Simulation summary

Experimentally, PbTe (Fm-3m) at ambient pressure has a shear modulus of 23.1 GPa and a C12 of 7.64 GPa (single crystal, 303.2 K). Experimentally, PbTe (NaCl structure, Fm-3m) at ambient pressure has a C11 of 108 GPa (single crystal, 298 K, ultrasonic). Experimentally, PbTe (altaite, Fm-3m) at ambient pressure has a C44 of 13 GPa (298 K). Experimentally, PbTe (cubic, Fm-3m) at ambient pressure has a Young's modulus of 56 GPa (polycrystal, 293 K). According to GGA-PBEsol, rock-salt PbTe (Fm-3m) (at 3 GPa) has a shear modulus (Hill average) of 31.06 GPa, a Young's modulus (Hill average) of 79.11 GPa, an elastic constant C11 of 163.1 GPa, an elastic constant C12 of 5.81 GPa and an elastic constant C44 of 14.73 GPa.
According to PET-OMAD-S (machine-learned potential), alpha-MgH$_2$ has a shear modulus (Hill average) of 30.36 GPa, a Young's modulus (Hill average) of 76.58 GPa, an elastic constant C11 of 70.96 GPa, an elastic constant C12 of 44.66 GPa, an elastic constant C13 of 33.29 GPa and an elastic constant C33 of 124.4 GPa.
According to PET-OMAD-S (machine-learned potential), NaInSe$_2$ (No. 166) has a shear modulus (Hill average) of 22.99 GPa, a Young's modulus (Hill average) of 58.03 GPa, an elastic constant C11 of 81.36 GPa, an elastic constant C12 of 30.30 GPa, an elastic constant C13 of 23.66 GPa and an elastic constant C33 of 55.81 GPa.
According to GGA-PBEsol, SiGe (No. 187) ((10-10) biaxial strain, ε = -2.4%) has a shear modulus (Hill average) of 52.62 GPa, a Young's modulus (Hill average) of 133.2 GPa, an energy relative to the unstrained cell of 14.97 meV/atom, a mean in-plane stress, positive in tension of -4.777 GPa, a Poisson's ratio (Hill average) of 0.265 and a longitudinal speed of sound in a polycrystal of 6.352 km/s.
According to EAM (force field), Ti$_2$CuAl (No. 156) has a shear modulus (Hill average) of 29.75 GPa, a Young's modulus (Hill average) of 80.22 GPa, an elastic constant C11 of 137.7 GPa, an elastic constant C12 of 82.76 GPa, an elastic constant C13 of 53.72 GPa and an elastic constant C33 of 139.6 GPa.
According to PET-OMAD-S (machine-learned potential), ScInN$_2$ (No. 123) has a shear modulus (Hill average) of 116.2 GPa, a Young's modulus (Hill average) of 287.4 GPa, an elastic constant C11 of 369.2 GPa, an elastic constant C12 of 71.21 GPa, an elastic constant C13 of 116.2 GPa and an elastic constant C33 of 291.2 GPa.
At the PET-OMAD-S (machine-learned potential) level, Ga$_2$PAs (No. 115) shows a shear modulus (Hill average) of 40.48 GPa, a Young's modulus (Hill average) of 102.0 GPa, an elastic constant C11 of 132.6 GPa, an elastic constant C12 of 27.54 GPa, an elastic constant C13 of 52.71 GPa and an elastic constant C33 of 105.6 GPa.
At the PET-OMAD-S (machine-learned potential) level, In$_2$AsN (No. 115) shows a shear modulus (Hill average) of 33.06 GPa, a Young's modulus (Hill average) of 87.40 GPa, a highest zone-centre vibration of the computed cell of 446.4 cm⁻¹, an energy of mixing from InAs and InN in the F-43m structure of 180.6 meV/atom, a Poisson's ratio (Hill average) of 0.322 and a longitudinal speed of sound in a polycrystal of 4.495 km/s.
According to GGA-PBEsol, HfZrNi2Sn2 (P-4m2) has a shear modulus (Hill average) of 81.85 GPa, a Young's modulus (Hill average) of 204.9 GPa, a highest zone-centre vibration of the computed cell of 239.8 cm⁻¹, an energy of mixing from HfNiSn and ZrNiSn in the F-43m structure of 0.297 meV/atom, a Poisson's ratio (Hill average) of 0.252 and a longitudinal speed of sound in a polycrystal of 5.136 km/s.
Experiment gives GaAs (F-43m) at ambient pressure a shear modulus of 46.6 GPa, a Young's modulus of 124 GPa, a C11 of 120 GPa and a C44 of 60.4 GPa. Experiment gives GaAs (β-ZnS type, F-43m) at ambient pressure a C12 of 53.72 GPa (single crystal, 298 K). According to GGA-PBEsol, zinc-blende GaAs (F-43m) (at 4 GPa) has a shear modulus (Hill average) of 44.72 GPa, a Young's modulus (Hill average) of 114.7 GPa, an elastic constant C11 of 128.2 GPa, an elastic constant C12 of 67.98 GPa and an elastic constant C44 of 58.30 GPa.
According to PET-OMat-S (machine-learned potential), MoAg2 (Immm) has a shear modulus (Hill average) of 36.00 GPa, a Young's modulus (Hill average) of 99.30 GPa, a Poisson's ratio (Hill average) of 0.379, a longitudinal speed of sound in a polycrystal of 4.240 km/s, a transverse speed of sound in a polycrystal of 1.872 km/s and an elastic Debye temperature of 245.7 K.
In the lab, HfTaC2 (alloy, Fm-3m) shows a Young's modulus of 549 GPa (95.7% dense). According to SevenNet-l3i5 (machine-learned potential), HfTaC$_2$ (No. 164) has a shear modulus (Hill average) of 142.1 GPa, a Young's modulus (Hill average) of 361.8 GPa, an elastic constant C11 of 463.4 GPa, an elastic constant C12 of 137.2 GPa, an elastic constant C13 of 149.6 GPa and an elastic constant C33 of 617.5 GPa.
According to PET-OMAD-S (machine-learned potential), SnGe4Pb (I-4m2) has a shear modulus (Hill average) of 21.82 GPa, a Young's modulus (Hill average) of 56.95 GPa, an elastic constant C11 of 82.04 GPa, an elastic constant C12 of 25.53 GPa, an elastic constant C13 of 38.41 GPa and an elastic constant C33 of 70.08 GPa.
According to GGA-PBEsol, rock salt MgS has a shear modulus (Hill average) of 54.96 GPa, a Young's modulus (Hill average) of 133.6 GPa, an elastic constant C11 of 153.1 GPa, an elastic constant C12 of 40.97 GPa and an elastic constant C44 of 54.22 GPa.
According to PET-OMAD-S (machine-learned potential), K$_4$IF$_3$ (No. 221) has a shear modulus (Hill average) of 11.31 GPa, a Young's modulus (Hill average) of 28.53 GPa, a highest zone-centre vibration of the computed cell of 252.3 cm⁻¹, a Poisson's ratio (Hill average) of 0.261, a longitudinal speed of sound in a polycrystal of 3.730 km/s and a transverse speed of sound in a polycrystal of 2.120 km/s.
According to GGA-PBEsol, Cd$_3$HgSe$_4$ (No. 215) has a shear modulus (Hill average) of 14.64 GPa, a Young's modulus (Hill average) of 40.15 GPa, a highest zone-centre vibration of the computed cell of 182.8 cm⁻¹, an energy of mixing from HgSe and CdSe in the F-43m structure of 3.702 meV/atom, a Poisson's ratio (Hill average) of 0.371 and a longitudinal speed of sound in a polycrystal of 3.384 km/s.
According to GGA-PBEsol, GaScN$_2$ (No. 166) (cell parameters taken from GaAlN$_2$) has a shear modulus (Hill average) of 211.9 GPa, a Young's modulus (Hill average) of 541.1 GPa, an elastic constant C11 of 695.7 GPa, an elastic constant C12 of 264.4 GPa and an elastic constant C13 of 260.3 GPa.
In experiments on SiO2 (P41212), the shear modulus is 39.1 GPa (α-cristobalite, 298 K, isotropic average), the Young's modulus is 65.17 GPa (α-cristobalite, 298 K, isotropic aggregate average from single-crystal elastic constants) and the Poisson's ratio is -0.166 (α-cristobalite, 298 K, isotropic aggregate average from single-crystal elastic constants). In experiments on SiO2 (α-quartz, P3121), the longitudinal speed of sound is 6.05 km/s (298 K). At the GGA-PBEsol level, alpha-cristobalite SiO$_2$ (No. 92) shows a shear modulus (Hill average) of 39.70 GPa, a Young's modulus (Hill average) of 60.67 GPa, an energy relative to the P3121 structure of -1.52 meV/atom, a Poisson's ratio (Hill average) of -0.236 and a longitudinal speed of sound in a polycrystal of 5.476 km/s.
Measurements on unstrained ZnTe (F-43m) find a shear modulus of 23.5 GPa, a Young's modulus of 61.1 GPa, a Poisson's ratio of 0.3 and a longitudinal speed of sound of 3.8 km/s (298 K). At the GGA-PBEsol level, ZnTe (F-43m) (+0.8% biaxial strain in the (001) plane) shows a shear modulus (Hill average) of 24.05 GPa, a Young's modulus (Hill average) of 62.24 GPa, an energy relative to the unstrained cell of 0.391 meV/atom, a Poisson's ratio (Hill average) of 0.294 and a longitudinal speed of sound in a polycrystal of 3.798 km/s.
At the GGA-PBEsol level, CaCN$_2$ (No. 12) shows a shear modulus (Hill average) of 19.26 GPa, a Young's modulus (Hill average) of 53.20 GPa, a Poisson's ratio (Hill average) of 0.381, a longitudinal speed of sound in a polycrystal of 6.569 km/s, a transverse speed of sound in a polycrystal of 2.878 km/s and an elastic Debye temperature of 398.6 K.
According to GGA-PBEsol, fluorite-type BaCl$_2$ has a shear modulus (Hill average) of 12.92 GPa, a Young's modulus (Hill average) of 34.37 GPa, an elastic constant C11 of 56.11 GPa, an elastic constant C12 of 22.36 GPa and an elastic constant C44 of 10.80 GPa.
At the GGA-PBEsol level, B4 MgSe shows a shear modulus (Hill average) of 14.50 GPa, a Young's modulus (Hill average) of 39.51 GPa, an elastic constant C11 of 69.18 GPa, an elastic constant C12 of 41.23 GPa and an elastic constant C13 of 35.73 GPa.
In the lab, SiC (F-43m) shows a shear modulus of 192 GPa (zinc blende (3C, beta), quoted earlier experiment), a Young's modulus of 466 GPa (β, CVD material, approximate value), a C11 of 390 GPa (cubic), a C12 of 146 GPa (β (zincblende)) and a C44 of 256 GPa (zinc blende (3C, beta), quoted earlier experiment). According to GGA-PBE, 3C-SiC (F-43m) has a shear modulus (Hill average) of 187.0 GPa, a Young's modulus (Hill average) of 433.7 GPa, an elastic constant C11 of 383.5 GPa, an elastic constant C12 of 126.9 GPa and an elastic constant C44 of 240.7 GPa.
In experiments on unstrained ZnO (P63mc), the shear modulus is 45.5 GPa (298 K, isotropic average from single-crystal elastic constants), the Young's modulus is 125 GPa (polycrystal, 298 K) and the longitudinal speed of sound is 6.33 km/s. In experiments on unstrained ZnO (wurtzite, P63mc), the Poisson's ratio is 0.356 (single crystal, average computed from measured stiffnesses). According to GGA-PBEsol, B3 ZnO (uniaxial strain ε = -1% along [001]) has a shear modulus (Hill average) of 38.68 GPa, a Young's modulus (Hill average) of 106.7 GPa, an energy relative to the unstrained cell of 0.266 meV/atom, a Poisson's ratio (Hill average) of 0.380 and a longitudinal speed of sound in a polycrystal of 5.892 km/s.